Calculated properties

1. CuMn2As2O8 (P-1): MACE-MPA-0 (machine-learned potential) (remark: without LO-TO splitting) highest Γ-point phonon frequency 810 1/cm
2. Co$_3$PtN (Pm$\bar{3}$m), (001) biaxial strain, ε$_∥$ = +2%, ε$_⊥$ = 0: HSE06 D(E) averaged from about 0.2 eV below to about 0.2 eV above E$_F$ 0.193 states/eV per atom, electron spin polarization in an energy window around E$_F$ -50.57 %, largest on-site spin moment 2.108 μ_B, strain energy per atom 11.30 meV atom⁻¹, half-trace of the in-plane stress tensor (compression negative) 7.743 GPa
3. Rb$_4$GaBr$_5$ (I4): rev-vdW-DF2 electron effective mass 0.77 m₀
4. Hf$_4$Sn$_2$Bi$_3$Sb$_3$ (Fmm2): BEEF-vdW average volume per atom 25.6 Å³/atom
5. AlB2-type BaGa$_2$ (P6/mmm): rev-vdW-DF2 D(E) averaged from about 0.4 eV below to about 0.4 eV above E$_F$ 0.657 states/eV per atom
6. silica (P2$_1$/c), (001)-plane biaxial strain: -0.8%: PBEsol (remark: without LO-TO splitting) highest Γ-point phonon frequency 1183 1/cm [experiment: unstrained SiO2 (P42/mnm): highest zone-centre phonon 966.2 cm⁻¹ (Raman)]
7. rhombohedral Ba$_2$BiSbO$_6$, P = 2 GPa: HSE06 computed E$_g$ 2.90 eV
8. TiAuAl (P$\bar{6}$m2): r2SCAN D(E) averaged from about 0.2 eV below to about 0.2 eV above E$_F$ 0.700 states/eV per atom, Fermi-surface average of v$_F$ 3.409 10⁵ m/s, relative energy E$_{rel}$ (reference: F$\bar{4}$3m structure) 13.61 meV atom⁻¹